PBEsol gives C4H4As8 [P2_1/c, monoclinic] a theoretical minimum direct band gap of 0.615 eV.
HSE06 gives Pb2CdSnS4 [R3m] a theoretical minimum direct band gap of 0.888 eV.
HSE06+D3(BJ) predicts that XeC2O4F2 [C2/m, monoclinic] (at 0.5 GPa) has a theoretical minimum direct band gap of 5.494 eV.
GW (G0W0 from r²SCAN) gives CaGe4O9 [C2] (+0.5% biaxial strain in the (010) plane) a theoretical minimum direct band gap of 5.749 eV.
HISS gives C6H5ClN2 [P-1, triclinic] a theoretical minimum direct band gap of 4.111 eV.
In experiments on In0.5Al0.5P (alloy, F-43m), the smallest direct gap is 2.69 eV (film, 5 K). PBEsol gives ordered In0.5Al0.5P [P3m1, trigonal] a theoretical minimum direct band gap of 1.555 eV.
evGW0@r²SCAN predicts that InGa3BP5 [R3m, rhombohedral] (-0.75% biaxial strain in the (11-20) plane) has a theoretical minimum direct band gap of 0.969 eV.
r2SCAN predicts that Pb2S3 [P2_1/c, monoclinic] (remark: doubtful: the gap is so narrow that the bands may be crossed or inverted) has a theoretical minimum direct band gap of 0.294 eV.
HSE06+D3(BJ) gives La2SnBr2 [P-3m1, trigonal] a theoretical minimum direct band gap of 0.725 eV and a direction-averaged hole mass mh (harmonic mean) of 0.531 mₑ.
LC-ωPBE gives BaCdSn2O6 [R32, rhombohedral] a theoretical minimum direct band gap of 7.987 eV.
PBE0 gives CH2ClI [Pna2_1, orthorhombic] (+1% biaxial strain in the (001) plane, other dimensions held) a theoretical minimum direct band gap of 5.411 eV.
HISS gives C6H16O14 [P-1, triclinic] (-1.5% biaxial strain in the (001) plane, other dimensions held) a theoretical minimum direct band gap of 8.129 eV and a direction-averaged hole mass mh (harmonic mean) of 1.652 mₑ.